ordered Sn0.5Ge0.4Si0.1 (R3m) by AM05 => electronic density of states near the Fermi level (within about 0.2 eV) 0.129 states/eV per atom
Co2PtMn3Sb3 (P3m1) by PET-OMat-S (machine-learned potential) => Hill-averaged shear modulus GH 42.70 GPa, E_Hill 113.9 GPa, C11 166.8 GPa, C12 87.88 GPa, C13 84.88 GPa, C33 180.2 GPa
As2Sb2SeS3Te2, 2D slab by DFT (PBE) => calculated electronic band gap 1.01 eV
MgAl2 (Cmmm) by DFT (PBE) => atomic volume 18.3 Å³ per atom
NbPI (P-6m2), P = 0.5 GPa by DFT-LDA => calculated electronic band gap 0.00 eV
Ni3Si (Pm-3m), (001)-plane biaxial strain: +2% by WC (remark: doubtful) => electronic density of states near the Fermi level (within about 0.2 eV) 0.455 states/eV per atom
theta-Ni2Si (P63/mmc) by DFT-LDA => electronic density of states near the Fermi level (within about 0.2 eV) 0.548 states/eV per atom
MoTiN2 (Pmm2), +2% equibiaxial strain in (100), other strain components zero by DFT-LDA (remark: doubtful) => electronic density of states near the Fermi level (within about 0.2 eV) 0.102 states/eV per atom
In2Ga2As3P (P3m1), +3% biaxial strain in the (10-10) plane by DFT (PBEsol) => energy difference ΔE with respect to the unstrained lattice 16.34 meV atom⁻¹, mean biaxial stress (tension positive) 3.531 GPa
Ga2CdSiO6 (P-6m2) by RPBE (remark: doubtful: it includes the strain energy of another functional's geometry) => heat of formation -1.30 eV/atom
CdSnGe2O7 (C2) by MACE-MPA-0+D3(BJ) (machine-learned potential) => Hill-averaged shear modulus GH 42.17 GPa, E_Hill 113.7 GPa, Hill-averaged Poisson ratio 0.348, polycrystalline longitudinal sound velocity 5.681 km/s, speed of sound (shear waves, polycrystal) 2.741 km/s, Debye temperature derived from elastic moduli 388.8 K
antifluorite Mg2Ge by PET-OMAD-S (machine-learned potential) (remark: without LO-TO splitting) => ω_max(Γ) 249 cm^-1
Bi3Tl2Pt4I3, 2D slab by r2SCAN meta-GGA (remark: doubtful) => ionization potential 4.98 eV
Mg2Cd2S3Te (Pmmm) by DFT (PBEsol) => electronic density of states near the Fermi level (within about 0.2 eV) 0.086 states/eV per atom
L1₀-ordered AgAu, uniaxially strained by -1.5% along [100] by SCAN => electronic density of states near the Fermi level (within about 0.2 eV) 0.272 states/eV per atom, average band velocity magnitude at EF 12.87 10⁵ m/s
SnCu3Ni3Li (Amm2) by DFT (PBEsol) => electronic density of states near the Fermi level (within about 0.2 eV) 0.493 states/eV per atom
Fe4PtNi3 (C2/m), +1.5% biaxial strain in the (001) plane by DFT (PBE) => maximum distance from Fe to its first-shell neighbors 2.641 Å, ε⊥ (normal to the (001) plane) -1.606 %
Ta2O5 (Cmmm), (100)-plane biaxial strain: -2% by HSE06@PBE => calculated lowest direct bandgap 4.537 eV; vs experiment: unstrained Ta2O5 (Amm2): band gap 4.0 eV (powder, diffuse reflectance)
GeSb2Se4 (I-4m2) by DFT-LDA => atomic volume 25.7 Å³ per atom
rock-salt RbH (Fm-3m) by r2SCAN meta-GGA => atomic volume 27.1 Å³ per atom; vs experiment: volume 27.35 Å³/atom (298 K, diffraction)
PtSn2S5Se (Cm), (100)-plane biaxial strain: +2% by SevenNet-0+D3(BJ) (machine-learned potential) => atomic volume 21.4 Å³ per atom
BiCaI (Fmmm) by DFT (PBEsol) => electronic density of states near the Fermi level (within about 0.2 eV) 0.305 states/eV per atom
In3LaSi2 (P6/mmm) by PET-OMAD-S (machine-learned potential) => atomic volume 23.7 Å³ per atom
ZrSeTe, 2D slab, biaxially strained in plane by +1.5% by r2SCAN meta-GGA (remark: doubtful) => electron affinity 4.88 eV